C4H2P2OCl4 (space group P-421m) by r2SCAN+rVV10 -> volume 19.0 Å³/atom [measured: volume = 19.62 Å³/atom (193 K, diffraction)]
C5H14Cl4N3Sb (space group P-1), 121Sb Mössbauer spectroscopy by r2SCAN+rVV10 -> isomer shift against InSb (Sb) -7.93 mm/s, quadrupole coupling (Sb) 7.66 mm/s, field gradient Vzz (Sb) -17.5 ×10²¹ V/m², field gradient's asymmetry (Sb) 0.12
BiN2F5 (space group Immm) by r2SCAN+rVV10 -> density 4.04 g/cm³
Pd6Cu5Au (space group Cmmm) by DFT-r2SCAN -> computed band gap 0.00 eV
TlInW2O8 (space group C2/c) by DFT-r2SCAN -> nearest neighbours (W–O) 1.79 Å, nearest neighbours (In–O) 2.17 Å, nearest neighbours (Tl–O) 2.76 Å
CrB-type LaGa by DFT-r2SCAN -> plasma frequency 2.32 eV, rms Fermi velocity 3.02 ×10⁵ m/s, resistivity times mean free path 32.8 ×10⁻¹⁶ Ω m², lowest plasma frequency 2.17 eV, highest plasma frequency 2.54 eV, resistivity times mean free path along best axis 25.4 ×10⁻¹⁶ Ω m²
Cs2PaNp3O12 (space group P-1) by r2SCAN+U -> magnetic moment 0.11 μB/atom
Zr8Bi (space group I4/mmm) by DFT-r2SCAN -> volume 23.4 Å³/atom
Ba3FeO5 (space group Pnma) by r2SCAN+U -> Curie Weiss temperature 0.10 K
PaI4 (space group C2/c) by r2SCAN+rVV10 -> formation energy -1.11 eV/atom
La2Fe2O5S2 (space group C2/m) by DFT-r2SCAN -> electrons per atom (filled shells, La 5d) 1.3, band centre from the valence band top (filled shells, La 5d) -2.97 eV, electrons per atom (filled shells, La 4f) 0.2, band centre from the valence band top (filled shells, La 4f) -1.89 eV, electrons per atom (filled shells, Fe 3d) 5.8, band centre from the valence band top (filled shells, Fe 3d) -3.44 eV
Cr2AlC (space group R-3m) by DFT-r2SCAN -> magnetic moment 0.00 μB/atom
LaNi2Al9 (space group P6/mmm) by DFT-r2SCAN -> quadrupole coupling size (Ni) 8.62 MHz, highest NQR line (Ni) 4.31 MHz
Cs3Cu2HgCl9 (space group P-3m1) by r2SCAN+U+rVV10 -> magnetisation 0.028 T, spin polarisation at Fermi level 13 %
KCu7S4 (space group P1) by DFT-r2SCAN -> mean Bader basin volume (K) 19.9 Å³, mean Bader basin volume (Cu) 12.6 Å³, mean Bader basin volume (S) 21.8 Å³
Sr4Pt2Al3 (space group C2/m) by DFT-r2SCAN -> states at the Fermi level per eV per atom of its element (Sr 4d) 0.41, states at the Fermi level per eV per atom of its element (Pt 5d) 0.17, states at the Fermi level per eV per atom of its element (Al 3p) 0.40
AlRuF6 (space group R-3) by DFT-r2SCAN -> bulk over shear modulus 1.06, longitudinal sound speed 4.94 km/s, transverse sound speed 3.19 km/s, mean sound speed 3.50 km/s, Debye temperature 463 K, minimum lattice thermal conductivity 1.2 W/(m K)
TiPdAu4 (space group P21/m) by DFT-r2SCAN -> plasma frequency 2.89 eV, rms Fermi velocity 3.30 ×10⁵ m/s, resistivity times mean free path 20.3 ×10⁻¹⁶ Ω m², lowest plasma frequency 2.36 eV, highest plasma frequency 3.44 eV, resistivity times mean free path along best axis 14.0 ×10⁻¹⁶ Ω m²
NiCuAu (space group Cmcm) by DFT-r2SCAN -> sizes of spin moments (with spin-orbit coupling, Ni) 0.33 μB, net spin moment (with spin-orbit coupling) 0.29 μB per formula unit
Ca2Pt7Ga12 (space group P-6) by DFT-r2SCAN -> elastic constant (C11) 175 GPa, elastic constant (C12) 88.9 GPa, elastic constant (C13) 97.8 GPa, elastic constant (C33) 187 GPa, elastic constant (C44) 40.7 GPa
Pd2InGa2 (space group P-3m1) by DFT-r2SCAN -> electrons per atom (filled shells, Ga 4s) 1.1, band centre from the Fermi level (filled shells, Ga 4s) -6.45 eV, electrons per atom (filled shells, Ga 4p) 2.0, band centre from the Fermi level (filled shells, Ga 4p) -3.47 eV
Ba2SnBi2 (space group Immm) by r2SCAN+rVV10 -> bulk modulus 36 GPa
SrAl4S7 (space group Pmn21) by DFT-r2SCAN -> volume 23.1 Å³/atom
Ca2Ni3PdSb4 (space group P-4m2) by DFT-r2SCAN -> wavelength (dip in reflectance) 490 nm, reflectance (dip in reflectance) 33 %